Computed values

epsilon-HfH2 (space group I4/mmm) by LDA -> V/N 8.3 Å³ per atom [experiment: volume 8.77 Å³/atom (diffraction)]
MgPbCdSnTe4 (space group P2/m, #10) by r2SCAN -> V/N 30.6 Å³ per atom
potassium aluminate (space group P-3m1, #164) by PBEsol -> V/N 11.2 Å³ per atom [experiment: KAlO2 (Pbca): volume 14.35 Å³/atom (diffraction)]
cesium hexafluoroiodate(V) (space group R-3, #148) by LDA -> V/N 16.4 Å³ per atom
InAlN2 (space group P3m1, #156), at 4 GPa by PBEsol -> V/N 12.6 Å³ per atom
Ni2PbO4 (space group Fd-3m, #227) by HSE06 -> V/N 11.7 Å³ per atom
CaGaPO (space group P3m1, #156) by PET-MAD-S 1.6 (machine-learned potential) -> V/N 17.7 Å³ per atom
Be5Hf (space group P6/mmm, #191) by LDA -> V/N 9.7 Å³ per atom
MnCo2Pt (space group P4/mmm) by mBEEF -> V/N 13.0 Å³ per atom
HgZn3SSe3 (space group P3m1, #156) by HSE06 -> V/N 23.8 Å³ per atom
TaVGe (space group P4/nmm, #129) by TM -> V/N 15.1 Å³ per atom
α-tantalum by EAM (force field) -> V/N 18.0 Å³ per atom [experiment: volume 18.06 Å³/atom (diffraction)]
Mg2Ga (space group P-62m, #189) by PBEsol -> V/N 19.7 Å³ per atom [experiment: Mg2Ga (P-62c): volume 20.15 Å³/atom (diffraction)]
Ag2SrO2 (space group C2/c) by OFR2 (remark: doubtful) -> V/N 16.4 Å³ per atom
LiFeO6Cl (space group P312, #149) by PBE0 -> V/N 9.6 Å³ per atom
Sr2GaSi (space group Amm2, #38) by PET-OMAD-S (machine-learned potential) -> V/N 28.3 Å³ per atom
Ba2Ni3 (space group P-3m1, #164) by rMS-RPBEl -> V/N 28.4 Å³ per atom
Sn5Si3 (space group Cm) by WC -> V/N 29.3 Å³ per atom
ThSi2-type YSi2 (space group I41/amd), +3% uniaxial strain along [100] by PBEsol -> V/N 18.9 Å³ per atom [experiment: unstrained YSi2 (P6/mmm): volume 17.53 Å³/atom (diffraction)]
GaSiO3 (space group P-31m, #162) by rMS-RPBEl -> V/N 11.7 Å³ per atom
W8Al3B (space group P422) by HSE06 -> V/N 14.4 Å³ per atom
L12 NbRh3, (110) in-plane biaxial strain of -1.5% by PBEsol -> V/N 13.9 Å³ per atom [experiment: unstrained NbRh3 (Pm-3m): volume 14.43 Å³/atom (diffraction)]
MgPb3SnS5 (space group R3m, #160), -1.2% [0001] uniaxial strain by r2SCAN -> V/N 24.3 Å³ per atom
NaAlP2SeS5 (space group P1, #1) by rVV10 -> V/N 22.0 Å³ per atom